monoclinic Ga2S3 in Cc / r²SCAN / volume: 22.0 Å³ per atom; vs experimental value: volume 21.34 Å³/atom (294 K, diffraction)
LaAcO$_2$ in R$\bar{3}$m / r²SCAN / volume: 18.3 Å³ per atom